We ran r²SCAN on Bi16GaSn15O56 (P-1) and found that its energy of formation is -1.60 eV per atom.
When TmZr2Pd9(113) (P4/mmm) is calculated with RPBE, the adsorption energy of H by RPBE is -0.63 eV, the adsorption energy of CO by RPBE is -1.50 eV and the adsorption energy of H less that of CO by RPBE is 0.87 eV.
When YInSe3 (R3m) is calculated with optB86b-vdW, the calculated band gap is 0.70 eV.
We ran r2SCAN+rVV10 on monoclinic Sr2CaWO6 and found that its net moment is 0.00 μB per atom.
We ran r²SCAN on B-type dysprosium sesquioxide and found that its volume is 13.7 Å³ per atom. As measured, Dy2O3 (Ia-3) has a volume of 15.01 Å³/atom (diffraction).
When La3Si2O(101) (C2/c) is calculated with r2SCAN+rVV10, the work function is 3.07 eV.
When Na3GeO3(NH2) (P-1) is calculated with r²SCAN, the volume is 11.3 Å³ per atom.
When CeNi2Sn2 (P4/nmm) is calculated with r²SCAN, the volume is 19.9 Å³ per atom. Experiment gives CeNi2Sn2 (I4/mmm) a volume of 19.95 Å³/atom (diffraction).